Simulation summary

MACE-MPA-0 (machine-learned potential) predicts that LaCeBr6 in No. 174 ([0001] axis strained by +3%, remaining dimensions unchanged) has an energy relative to the unstrained cell of 4.463 meV/atom and a uniaxial stress, positive in tension of 1.458 GPa.
GFN1-xTB (tight binding) predicts that ordered WS1.75Se0.25 in No. 156 (remark: doubtful: it relaxed to a cell whose proportions differ from the given one's by over 8%) has a mean electron effective mass of 0.60 electron masses.
revTPSS gives ordered Sn0.5Si0.5O2 in No. 150 a hole mass (harmonic mean over directions) of 1.504 m_e.
PBE+U predicts that Sr2CuFe2O5 in No. 71 has a formation energy of -2.03 eV per atom.
PBE gives beta-quartz SiO2 (-0.8% (10-10) biaxial strain) an energy relative to the unstrained cell of 1.344 meV/atom and a mean in-plane stress, positive in tension of -1.680 GPa.
PBE+D3(BJ) gives lithium formate monohydrate (LiCH3O3) (-1.5% (001) biaxial strain) a volume of 9.4 Å³ per atom.
r²SCAN+D4 gives ordered ZnSe0.25S0.75 in No. 215 a static dielectric constant of 8.7.
GW (G0W0 from PBE) gives InAlSe3 in No. 194 (at p = 6 GPa) (remark: doubtful: the step to a band edge, which was taken from another method's bands, may not hold here) a calculated band gap of 0.75 eV.
PBEsol gives YAlO3 perovskite (ε_[001] = -1%, uniaxial) a volume of 10.1 Å³ per atom. In experiments on unstrained YAlO3 (P63/mmc), the volume is 12.34 Å³/atom (diffraction).
GFN1-xTB (tight binding) gives WMo2ReSe8 in No. 25 (remark: doubtful: it relaxed to a cell whose proportions differ from the given one's by over 8%) a density of states within about 0.4 eV of the Fermi level of 0.243 states/eV per atom, a shear modulus (Hill average) of 23.40 GPa, a Young's modulus (Hill average) of 59.76 GPa and a Poisson's ratio (Hill average) of 0.277.
CHGNet 0.3.0 (machine-learned potential) gives HfZrTi2Se8 in Pmm2 (-1% biaxial strain in the (001) plane) an energy relative to the unstrained cell of 2.529 meV/atom and a mean in-plane stress, positive in tension of -1.486 GPa.
MACE-MPA-0 (machine-learned potential) gives VWO5 in Pmn21 (remark: without LO-TO splitting) a highest zone-center phonon frequency of 821 cm⁻¹.
LDA predicts that In3P2Sb in No. 119 (remark: without LO-TO splitting) has a highest zone-center phonon frequency of 308 cm⁻¹. When In3P2Sb (alloy, F-43m) is measured, the highest zone-centre phonon is 295 cm⁻¹ (film, room-temperature Raman scattering).
RPBE predicts that PtNi3Ge2Si2 in No. 6 (+1.5% (001) biaxial strain) has a density of states within about 0.2 eV of the Fermi level of 0.287 states/eV per atom.
PBEsol gives InAlSb2 in P-4m2 (-1% biaxial strain in the (110) plane) a lattice constant a of 4.488 Å, a lattice constant c of 6.260 Å, a density of 5.076 g/cm³, a mean distance to the nearest neighbour of 2.708 Å, a shortest distance from In to its first shell of neighbours of 2.796 Å and a longest distance from In to its first shell of neighbours of 2.796 Å.
PBEsol predicts that ordered Ta0.2Nb0.8N in No. 187 has a lattice constant a of 2.932 Å, a lattice constant c of 14.30 Å, a density of 9.711 g/cm³ and a mean distance to the nearest neighbour of 2.214 Å.
r²SCAN+D3(BJ) predicts that ordered GaSe0.625S0.375 in No. 156 (-0.5% (0001) biaxial strain) has a calculated band gap of 1.70 eV.
PBEsol gives TiAu2 in No. 139 a formation energy of -0.49 eV per atom.
rev-vdW-DF2 predicts that ordered MoS0.5Se1.5 in No. 31 (-0.8% (001) biaxial strain) (remark: doubtful) has a mean electron effective mass of 0.54 electron masses.
PET-OMat-S (machine-learned potential) gives TiTa5C6 in P-3m1 a lowest optical phonon at the zone centre (negative if imaginary) of 70.24 cm⁻¹.
PBEsol gives Co3NiSi8 in C2/m (+1% biaxial strain in the (001) plane) a lattice constant a of 12.62 Å, a lattice constant b of 3.800 Å, a lattice constant c of 6.460 Å, a density of 5.019 g/cm³, a mean distance to the nearest neighbour of 2.300 Å and a shortest distance from Ni to its first shell of neighbours of 2.328 Å.
PET-MAD-S 1.6 (machine-learned potential) predicts that rhombohedral perovskite BiAlO3 (ε_[0001] = +1.2%, uniaxial) has a volume of 11.2 Å³ per atom.
LAK predicts that KLaZr2O6 in No. 121 (biaxially strained by -3.6% in the (001) plane, cell otherwise fixed) has a calculated smallest direct gap of 4.699 eV.
EAM (force field) gives MgAg in No. 166 (-3% (0001) biaxial strain) (remark: doubtful: it relaxed to a cell whose proportions differ from the given one's by over 8%) a volume of 18.7 Å³ per atom. Measurements on unstrained MgAg (Pm-3m) find a volume of 16.85 Å³/atom (diffraction).